First-principles data

Calculations on ScZr3Cu4 (I4/mmm) (I4/mmm order with 42% unlike pairs) with PET-OMat-S (machine-learned potential) yield an atomic volume of 17.4 A^3/atom.
With MACE-MPA-0 (machine-learned potential), we obtain for orthorhombic scandium oxide (Pbcn) an atomic volume of 11.5 A^3/atom. Experimentally, Sc2O3 (Ia-3) has a volume of 11.80 Å³/atom (diffraction).
Calculations on tetragonal Al3Cu2Ni2 (I4mm) with HSE yield an atomic volume of 12.2 A^3/atom.
With GGA-PBEsol, we obtain for tetragonal MgCu2Sr2O2Se2 (I4/mmm) an atomic volume of 16.4 A^3/atom.
With GGA-PBEsol, we obtain for cubic PtGaV6 (Pm-3) an atomic volume of 13.3 A^3/atom.
With GGA-PBEsol, we obtain for orthorhombic plutonium disilicide (Cmmm) an atomic volume of 17.7 A^3/atom. Experimentally, PuSi2 (I41/amd) has a volume of 17.99 Å³/atom (diffraction).
Calculations on monoclinic AlLaTeSe (Pm) (-2.25% uniaxial strain along [010]) with HSE yield an atomic volume of 26.8 A^3/atom.
Calculations on hexagonal Zn3Ge (P6_3/mmc) with GGA-PBEsol yield an atomic volume of 15.7 A^3/atom.